the fcc Pd (111) surface (film 6.8 angstroms in thickness) was studied in PBE, where its mean distance to the nearest neighbour equals 2.787 Å, its distance between the film's outermost nuclei equals 4.559 Å and its shortest distance between two atoms equals 2.787 Å. A two-dimensional crystal of GeSb<sub>2</sub>Se<sub>2</sub>Te<sub>2</sub> (No. 160) (1L) was studied in PBE (remark: doubtful), where its ionization energy equals 5.70 eV. A sheet of Si6As5P was studied in HSE06 (remark: doubtful), where its ionization energy equals 5.78 eV. Within PBEsol, vacancy-ordered double perovskite Cs<sub>2</sub>SnCl<sub>6</sub> is found to have a volume of 30.8 Å³/atom. Experimentally, it has a volume of 30.97 Å³/atom (diffraction).